Mg8S6TeSe [Pm] was studied in GGA-PBE, where its theoretical band gap equals 1.97 eV. ordered In0.5Al0.5P(010) surface [Pmc21] (13.8 Å film) was studied in HSE06@PBE (remark: doubtful: the step to a band edge, which was taken from another method's bands, may not hold here), where its theoretical band gap equals 2.13 eV. Experimentally, In0.5Al0.5P (alloy, F-43m) has a smallest direct gap of 2.69 eV (film, 5 K). The (010) surface of monoclinic ZrO2 [P21/c] (5.2 Å film) was studied in WC, where its theoretical band gap equals 2.64 eV. Measurements on bulk ZrO2 (P21/c) find a band gap of 5.5 eV. Within PBE+D3(BJ), the (100) surface of MgZn5O6 [C2] (4.8 Å film) is found to have a theoretical band gap of 1.85 eV. Within PBE+D3(BJ), ReWS2Se2 [P-6m2] is found to have a theoretical band gap of 0.00 eV. Within GGA-PBEsol, lithium gallium selenide [R3m] is found to have a theoretical band gap of 0.00 eV. When LiGaSe2 (Pna21) is measured, the band gap is 3.34 eV (single crystal, 298 K). Within GGA-PBEsol, Ti2TaNbNi4Al8 [Fmm2] is found to have a theoretical band gap of 0.00 eV. An isolated sheet of SnPtS2Se2 [Pm] (2 layers) was studied in DFT-LDA, where its theoretical band gap equals 0.74 eV. Within GGA-PBEsol, cadmium oxide(110) surface [F-43m] (7.2 Å film) is found to have a theoretical band gap of 0.63 eV. When bulk CdO (Fm-3m) is measured, the optical gap is 2.1 eV (mostly optical gaps, may exceed electronic gap). The (11-20) surface of Hg2SeTe [P3m1] (4.5 Å film) was studied in HSE, where its theoretical band gap equals 2.23 eV. An isolated sheet of ordered Sn0.5Ge0.5Se2 [P2/m] (1 layer) was studied in DFT-LDA, where its theoretical band gap equals 0.17 eV. Within r2SCANh, Cs2AuCuO2(010) surface [C2/m] (5.8 Å film) is found to have a theoretical band gap of 1.79 eV. In2Ga3AlSb2As4 [Cm] was studied in r2SCAN+rVV10, where its theoretical band gap equals 0.24 eV. Within r²SCAN, Hf3Mo2WN6 [P3] is found to have a theoretical band gap of 0.00 eV. Within HSE, silica(100) surface [Pna21] (10.2 Å film) is found to have a theoretical band gap of 3.99 eV. Experiment gives bulk SiO2 (phase not stated) a band gap of 9.0 eV (300 K). In2Al2P3As [Amm2] was studied in HSEsol, where its theoretical band gap equals 1.96 eV. In4GaP3As2 [Cm] was studied in GGA-PBE, where its theoretical band gap equals 0.00 eV. ordered Ga0.5Al0.5Sb(11-20) surface [R3m] (8.8 Å film) was studied in GGA-PBE, where its theoretical band gap equals 0.73 eV. Within GGA-PBEsol, NaInTe2 [I4/mcm] is found to have a theoretical band gap of 0.53 eV. palladium silicide(10-10) surface [P-62m] (16.8 Å film) was studied in revPBE, where its theoretical band gap equals 0.00 eV. In experiments on bulk Pd2Si (P-62m), the band gap is 0 eV (a metal, no gap). Within PBE+D3, ordered Mg0.25Zn0.75O(010) surface [Cm] (4.9 Å film) is found to have a theoretical band gap of 1.92 eV. Experimentally, Mg0.25Zn0.75O (alloy, wurtzite, P63mc) has a band gap of 3.8 eV (film, 300 K, optical absorption). Within GGA-PBE, TaIrSi(010) surface [Pnma] (7.6 Å film) is found to have a theoretical band gap of 0.00 eV. In2Si2O7 [C2/m] was studied in GGA-PBEsol, where its theoretical band gap equals 2.47 eV. monoclinic indium monoselenide was studied in PBE+D3(BJ), where its theoretical band gap equals 0.59 eV. In the lab, InSe (R3m) shows a band gap of 1.35 eV (at an unstated temperature, from exciton peaks in transmission). Within RPBE, W2MoO9 [Cmmm] is found to have a theoretical band gap of 0.16 eV. Within PBE+D3(BJ), a sheet of Zr2Se3Te [Cm] (1 layer) is found to have a theoretical band gap of 0.00 eV. rhombohedral antimony selenide [R-3m] was studied in HSE (remark: doubtful: the step to a band edge, which was taken from another method's bands, may not hold here), where its theoretical band gap equals 0.00 eV. Measurements on Sb2Se3 (orthorhombic, Pnma) find a band gap of 1.2 eV. The (110) surface of CoPt2Ni [Pmmm] (6.4 Å film) was studied in BLYP, where its theoretical band gap equals 0.00 eV. A (001)-oriented slab of manganese monoboride (about 8 Å thick, with Co for the outermost Mn) was studied in GGA-PBE, where its theoretical band gap equals 0.00 eV. Ga3Sc2AlP6 [P31m] was studied in HSEsol, where its theoretical band gap equals 2.19 eV. Within HSE06@PBE, wurtzite indium phosphide(10-10) surface [P63mc] (3.6 Å film) is found to have a theoretical band gap of 2.33 eV. When InP (P63mc) is measured, the band gap is 1.42 eV (nanostructure, 300 K, photoluminescence). ordered AlP0.6As0.4(100) surface [Imm2] (5.9 Å film) was studied in HSE06@PBE, where its theoretical band gap equals 0.98 eV.